Computed values

1. GaGe8As in Imm2: r2SCAN average volume per atom 23 Å^3/atom
2. wolframite indium orthotantalate in P2/c: HSE06 average volume per atom 12 Å^3/atom; vs observed: volume 11.98 Å³/atom (diffraction)
3. Be2TaN3 in Cc: r2SCAN average volume per atom 10 Å^3/atom
4. Y3BiN2 in P6_3/mmc: r2SCAN average volume per atom 19 Å^3/atom
5. LiSr2Ge6 in Amm2: r2SCAN average volume per atom 22 Å^3/atom
6. Pd7Au2O10 in I4_1: r2SCAN average volume per atom 13 Å^3/atom
7. rock-salt lead(II) selenide in Fm-3m: r²SCAN+rVV10 average volume per atom 29 Å^3/atom; vs observed: volume 28.67 Å³/atom (298 K, diffraction)
8. LiAg6Au in Fm-3m: r2SCAN average volume per atom 17 Å^3/atom
9. Rb3MgTiBr9 in P6_322: r2SCAN average volume per atom 32 Å^3/atom
10. Zr6N5 in R-3m: r2SCAN average volume per atom 13 Å^3/atom
11. Ta6Nb4O7 in P4/mmm: r2SCAN average volume per atom 13 Å^3/atom
12. SrPd2Au4 in I4/mmm: r2SCAN average volume per atom 19 Å^3/atom
13. VMo2Tc in Fm-3m: r2SCAN average volume per atom 15 Å^3/atom
14. CsScO2 in P2_1/c: r²SCAN+rVV10 average volume per atom 22 Å^3/atom
15. CaAlO(BO3) in Cccm: r2SCAN average volume per atom 13 Å^3/atom; vs observed: CaAlO(BO3) (Ccc2): volume 12.89 Å³/atom (diffraction)
16. MgTaC2 in R-3m: r2SCAN average volume per atom 12 Å^3/atom